Simulation summary

ordered Al0.5Ga0.5Sb in P-4m2, no. 115 | PBEsol+D3 | min. optical phonon freq. at Γ (imag. as negative) 54.09 cm^-1
CuGaSe2 in I41/amd | DFT-PBE | density of electronic states g(E) within roughly 0.2 eV on either side of the Fermi level 0.392 states/eV per atom
GaN (gallium nitride) in P63/mmc, no. 194 | GW (G0W0@PBE) | computed bandgap energy 2.3 eV; vs lab value: GaN (2H, P63mc): band gap 3.39 eV (direct)
MgZrTiO5 (magnesium zirconium titanium oxide) in Amm2, no. 38, under +3% shear between [100] and [010] | DFT-PBEsol (remark: doubtful) | CBM effective mass 2.86 m_0
ZnPbSeTe in P3m1, no. 156 | DFT-PBE | ρ_calc 5.902 g/cm³ | ⟨d_NN⟩ 2.716 Å | a-axis lattice constant 4.189 Å | c-axis lattice parameter 8.869 Å | average of the 4 shortest interatomic distances from the Pb site 3.156 Å
ordered Zr0.25Ti1.75N in Amm2, no. 38, uniaxially strained by -2% along [001] | DFT-PBE | mean atomic volume 13 Å³ per atom
intermetallic Co2Pt3PdNi2 in Pmm2, no. 25, ε_biax = -3% in the (100) plane, all other strains zero | optB88-vdW | magnetic moment per atom 0.8 μ_B/atom
bcc Nb | DFT-PBEsol | bulk elastic modulus 180 GPa; vs lab value: bulk modulus 169 GPa (bcc)
intermetallic Pd4Au3Ag2Sn3 in P-3m1, no. 164, ε_biax = +2.4% in the (11-20) plane, all other strains zero | DFT-r2SCAN | ⟨d_NN⟩ 2.800 Å | distance from silver to the closest atom in its first coordination shell 2.832 Å | d_max from Ag to its first coordination shell 3.393 Å
ordered In0.875Ga0.125As0.125Sb0.875 in Cm, no. 8 | PET-OMat-S (machine-learned potential) | bulk elastic modulus 38 GPa
TaVS5 (tantalum vanadium sulfide) in Pm, no. 6 | DFT-PBE | a-axis lattice constant 4.633 Å | unit-cell parameter b 4.436 Å | c-axis lattice parameter 7.608 Å | ρ_calc 4.189 g/cm³ | ⟨d_NN⟩ 2.326 Å | angle between the a and c axes of the conventional cell 96.00 degrees
CaBiS2F in P4/nmm, no. 129 | PBE+D3(BJ) | mean atomic volume 21 Å³ per atom
Ta2O5 (tantalum oxide) in Cm, no. 8, under +1.5% shear between [010] and [001] | MACE-MPA-0 (machine-learned potential) | strain-induced change in total energy 0.455 meV per atom | shear stress 0.755 GPa
Sn5Ge2Si3 in R3m, -1.5% uniaxial strain along [0001] | PET-MAD-S 1.6 (machine-learned potential) | strain-induced change in total energy 1.611 meV per atom | longitudinal stress in uniaxial tension (+) or compression (−) -1.296 GPa
ordered AlSb0.5P0.5 in R3m, no. 160, Pm ordered phase, 50% dissimilar pairs | DFT-PBEsol | a-axis lattice constant 4.115 Å | c-axis lattice parameter 20.13 Å | ρ_calc 3.484 g/cm³ | ⟨d_NN⟩ 2.450 Å
Li2MnO2F in Cc, no. 9, +2% biaxial strain parallel to (001) | DFT-PBE | magnetic moment per atom 0.7 μ_B/atom
Li16Nb2N8O in R-3, no. 148 | PW91 | reciprocal of the direction-averaged inverse hole effective mass 2.916 m_0
cubic Laves phase ThMg2 | DFT-PBEsol | mean atomic volume 25 Å³ per atom; vs lab value: volume 26.23 Å³/atom (diffraction)
PbHgSSe in P3m1 | DFT-PBE | mean atomic volume 32 Å³ per atom
Tl2CdSe2O6 in R-3m | MACE-MPA-0 (machine-learned potential) | ΔE_f -1.1 eV atom⁻¹
Sb2Se3 in C2/m | DFT-HSE06 | computed minimum vertical band gap 1.087 eV; vs lab value: Sb2Se3 (orthorhombic, Pnma): smallest direct gap 1.17 eV (298 K)
intermetallic TiNb3Ru6Al2 in P-3m1, no. 164 | DFT-PBEsol | ΔE_f -0.6 eV atom⁻¹
HFeSe2 in Pnnm, no. 58, -2% biaxial strain parallel to (001) | DFT-PBE | mean atomic volume 14 Å³ per atom
CrTiCN in Cm, no. 8, -1.2% biaxial strain parallel to (001) | DFT-PBEsol | density of electronic states g(E) within roughly 0.4 eV on either side of the Fermi level 0.424 states/eV per atom | maximum site-projected spin moment 1.424 μB | strain-induced change in total energy 5.250 meV per atom | direction-averaged in-plane stress σ_ip (positive for tension) -7.600 GPa